Q: What does r²SCANh give for paraelectric SbSI (remark: of the electrons alone, at long wavelengths)?
A: The real part of the refractive index is 2.79 and the birefringence magnitude is 0.993.
In the lab, SbSI (phase not stated) shows a refractive index of 3.2 (single crystal, middle principal value, typical value).

Task: estimate the rev-vdW-DF2 result for C16 Zr2Ni (I4/mcm).
Answer: C33 167 GPa, C44 25.7 GPa and C66 8.3 GPa
As measured, it has a C33 of 144.8 GPa (single crystal, 293 K), a C44 of 23.99 GPa (single crystal, 293 K) and a C66 of 9.66 GPa (single crystal, 293 K).

Q: What does revTPSS give for Pd?
A: The aggregate shear modulus is 58.1 GPa, the isotropic Young's modulus is 159 GPa, the polycrystalline Poisson's ratio ν is 0.369, the C11 is 242 GPa, the C12 is 183 GPa and the C13 is 183 GPa.
Experiment gives it a shear modulus of 43.6 GPa (fcc, 298 K, annealed), a Young's modulus of 112 GPa, a Poisson's ratio of 0.39 (fcc), a C11 of 221 GPa (fcc, single crystal) and a C12 of 177.1 GPa (single crystal, 293 K, ultrasonic).

Task: estimate the revPBE+D3 result for monoclinic KZn4B3O9 (P2/c).
Answer: mean atomic volume 12.8 Å³ per atom
As measured, it has a volume of 12.70 Å³/atom (diffraction).

Q: What does r²SCAN+rVV10 give for cubanite (Fe2CuS3)?
A: The computed minimum direct energy gap is 0.82 eV.

Task: estimate the PBE+U result for orthorhombic Sr2V3O18Se5 (Pnma).
Answer: ΔE_f -1.95 eV atom⁻¹

Q: What does optB86b-vdW give for Pr3Ga3Ge2O10S3 (P-62c)?
A: The mean atomic volume is 15.6 Å³ per atom.

Task: estimate the SCAN result for T′-phase CuNd2O4 (remark: 4f moments left out).
Answer: Cu spin moment 0.53 μ_B
Experimentally, it has an ordered moment of 0.46 μB (for Cu, neutron scattering).

Q: What does r²SCANh give for YAB (YAl3B4O12) (R32)?
A: The length of lattice vector a is 9.264 angstrom and the c is 7.209 angstrom.
As measured, it has a = 9.285, c = 7.23 Å (huntite-type trigonal, 300 K, hexagonal setting, powder X-ray diffraction).

Q: What does MS2 give for perovskite CaCsCl3?
A: The mean atomic volume is 31.7 Å³ per atom.

Q: What does PBE give for delta-Y2S3 (P21/m)?
A: The mean atomic volume is 24.0 Å³ per atom.
Experiment gives Y2S3 (P21/m) a volume of 23.57 Å³/atom (293 K, diffraction).

Q: What does revPBE give for tetragonal LiOH (P4/nmm) (remark: it relaxed far from the starting structure)?
A: The ΔE_f is -1.47 eV atom⁻¹.
Experimentally, it has a formation enthalpy of -484.93 kJ/mol (298.15 K).

Task: estimate the PBE result for orthorhombic MgTe2O5 (Pbcn).
Answer: high-frequency dielectric constant 4.46

Q: What does RPBE give for monoclinic CoP2 (P2_1/c)?
A: The length of lattice vector a is 5.573 angstrom, the unit-cell parameter b is 5.577 angstrom, the c is 5.646 angstrom and the unit cell parameter beta is 114.30 deg.
As measured, it has a = 5.55, b = 5.54, c = 5.61 Å (powder, on the paper's own axes).

Q: What does PBE+D3 give for NaV2O5 (Pmmn) (remark: of the electrons alone, at long wavelengths)?
A: The real part of the refractive index is 2.73 and the birefringence magnitude is 1.32.

Q: What does rev-vdW-DF2 give for monoclinic EuK2GeSe5 (P2_1/c)?
A: The ΔE_f is -1.06 eV atom⁻¹.

Q: What does r²SCANh give for orthorhombic PbCsBr3?
A: The high-frequency dielectric constant is 3.86.

Task: estimate the r²SCAN+D4 result for antifluorite Na2S (Fm-3m).
Answer: aggregate shear modulus 20.0 GPa, isotropic Young's modulus 49.5 GPa, polycrystalline Poisson's ratio ν 0.237, C11 58.6 GPa, C12 17.8 GPa and C13 17.8 GPa
Measurements on it find a C11 of 81.4 GPa (antifluorite) and a C12 of 33.4 GPa (antifluorite).

Q: What does r²SCAN+D3 give for AlScO3 perovskite (Pnma)?
A: The aggregate shear modulus is 135 GPa, the isotropic Young's modulus is 341 GPa, the polycrystalline Poisson's ratio ν is 0.257, the C11 is 468 GPa, the C12 is 162 GPa and the C13 is 144 GPa.
Experimentally, it has a shear modulus of 140 GPa (perovskite, isotropic aggregate value).

Task: estimate the HSE06 result for rock-salt EuTe (Fm-3m).
Answer: length of lattice vector a 6.634 angstrom
As measured, it has a = 6.6 Å (NaCl type, 298 K).

Q: What does vdW-DF3-opt2 give for rutile ZnF2 (P42/mnm)?
A: The bulk modulus B_0 is 108 GPa.
Experiment gives it a bulk modulus of 105.15 GPa (rutile, 296 K, adiabatic, Hill average from single-crystal elastic constants, ultrasonic pulse).

Q: What does G0W0 and the Wannier-Mott model, for the lowest exciton, which may be dark or indirect give for tetragonal PdSe (P4_2/mbc) (structure relaxed at the r²SCAN level) (remark: estimated for the indirect exciton, with the direct one at 0.79 eV, and with the binding by the Wannier–Mott model)?
A: The computed optical bandgap is 0.69 eV.
When PdSe (B34, P42/m) is measured, the band gap is 0.2 eV (polycrystal, thermal gap, n-type).

Task: estimate the PBEsol result for PbTaSe2 (P-6m2).
Answer: ΔE_f -0.69 eV atom⁻¹

Task: estimate the MS2 result for wakefieldite (VCeO4).
Answer: mean atomic volume 14.6 Å³ per atom
Measurements on it find a volume of 14.83 Å³/atom (diffraction).